Simulation summary

With DFT (PBE), we obtain for Se (Fd-3m) a formation enthalpy of 0.2 eV per atom. When Se (amorphous, vitreous) is measured, the formation enthalpy is 5 kJ/mol (298 K). With DD-r²SCANH with spin-orbit coupling, we obtain for ScCuCs₂Br₆ (Fm-3m) a theoretical bandgap of 4.3 eV. Calculations on SnInCs₂Br₆ (P4/mmm) with r²SCAN+rVV10 yield a net spin moment of 0.0 μ_B/atom. Calculations on KAlS2 (P212121) with hybrid DFT (HSE06) yield a theoretical bandgap of 4.5 eV. With DFT (r2SCAN), we obtain for Mg₃CaGeN₄ (Cm) a formation enthalpy of -0.9 eV per atom. Calculations on NiCo₄VHf₂B₂ (P4/mbm) with DFT (r2SCAN) yield a density ρ of 10.42 g cm⁻³, a crystal binding energy relative to isolated atoms of 5.77 eV per atom and a N(EF) of 0.594 per eV per atom. Calculations on FLiBe (Li₂BeF₄) (I-42d) with DFT (r2SCAN) yield a cell volume per atom of 10 Å³ per atom. Experimentally, Li2BeF4 (R-3) has a volume of 10.82 Å³/atom (diffraction). With DFT (r2SCAN), we obtain for TaSiB (Cmcm) a density ρ of 10.50 g cm⁻³, a decomposition energy (negative if stable) of 54 meV atom⁻¹, a crystal binding energy relative to isolated atoms of 6.82 eV per atom and a N(EF) of 0.10 per eV per atom. With DFT (r2SCAN), we obtain for MoZrGe (I4/mmm) a −ΔE_rxn for F₂ uptake of 9.29 eV per molecule and a F₂ mass uptake (step 1) of 29.3 %. Calculations on HgFeS2 (I-42d) with DFT (r2SCAN) yield a net spin moment of 0.0 μ_B/atom. Calculations on SnCu₂K₂Se₄ (Ibam) with DFT (PBE) yield a formation enthalpy of -0.6 eV per atom. With PBE+U, we obtain for MoCr₃O₈ (Immm) a formation enthalpy of -2.1 eV per atom. With DFT (r2SCAN), we obtain for Zn₃Ta (Pm-3m) a net spin moment of 0.0 μ_B/atom. With DFT (r2SCAN), we obtain for CsNa2Li(N3)4 (C2) a theoretical Eg (direct) of 3.68 eV. Calculations on CuPrSe₂ (P2₁/c) with r²SCANh (remark: 4f levels left out) yield a theoretical bandgap of 1.7 eV. With hybrid DFT (HSE06), we obtain for HgRb₂Se₂ (Ibam) a theoretical bandgap of 2.2 eV. With DFT (r2SCAN), we obtain for ReVNiO₆ (P4₂nm) a density ρ of 7.07 g cm⁻³, a decomposition energy (negative if stable) of 41 meV atom⁻¹, a crystal binding energy relative to isolated atoms of 5.68 eV per atom and a N(EF) of 0.08 per eV per atom. Calculations on ilmenite-type MnNiO₃ with derived from a Pourbaix diagram (r²SCAN+U, with tabulated energies of ions and oxides) yield a highest energy above the Pourbaix hull per Ni atom at pH 0 for potentials from 1.23 to 1.8 V of 1.48 eV. With DFT (PBE), we obtain for Al₂CuLiS₄ (I-4) a density ρ of 2.71 g cm⁻³ and a crystal binding energy relative to isolated atoms of 4.08 eV per atom. With DFT (r2SCAN), we obtain for KBC₂N₄ (I-42d) a formation enthalpy of -0.4 eV per atom. With the learned potential PET-MAD, we obtain for YRh4Si4 (I4/mmm) an E(lowest other structure found) − E(crystal) from an ML potential at its own optimized geometries of 40 meV atom⁻¹. With hybrid DFT (HSE06), we obtain for Li6SiS4I2 (P21) a theoretical bandgap of 4.9 eV. With DFT (r2SCAN), we obtain for La4Mg3MnNi16 (P-43m) a formation enthalpy of -0.2 eV per atom. With DFT (PBE), we obtain for TmPd2Sn (Fm-3m) (remark: 4f levels left out) a theoretical bandgap of 0.0 eV. When TmPd2Sn (Fm-3m) is measured, the band gap is 0 eV (D0_3 (BiF3 type), a metal, no gap). With r²SCAN+D4, we obtain for C₁₀S₄Cl₄ (P-1) a density ρ of 2.06 g cm⁻³ and a decomposition energy (negative if stable) of 189 meV atom⁻¹. Calculations on ZnMg₄CaP₄ (P3m1) with an optimally tuned hybrid with spin-orbit coupling yield a theoretical bandgap of 2.2 eV. With DFT (r2SCAN), we obtain for NiMnNa₂H₆ (P4/mbm) a formation enthalpy of -0.2 eV per atom. With DFT (PBE), we obtain for Mn2Pd5Ge (P4/mmm) a cell volume per atom of 15 Å³ per atom. With hybrid DFT (HSE06), we obtain for indium(I) tetrafluoroborate (InBF₄) (Pnma) a theoretical Eg (direct) of 5.38 eV. Calculations on Al₂Co (Fd-3m) with DFT (r2SCAN) yield a density ρ of 4.79 g cm⁻³, a decomposition energy (negative if stable) of 45 meV atom⁻¹, a crystal binding energy relative to isolated atoms of 4.36 eV per atom and a N(EF) of 0.50 per eV per atom. Calculations on U2Ti3Si4 (P21/c) with DFT (r2SCAN) yield a density ρ of 7.64 g cm⁻³, a decomposition energy (negative if stable) of -16 meV atom⁻¹, a crystal binding energy relative to isolated atoms of 5.50 eV per atom and a N(EF) of 0.81 per eV per atom. Calculations on Al₁₁Cu₆La₂ (R-3m) with DFT (r2SCAN) yield a formation enthalpy of -0.3 eV per atom.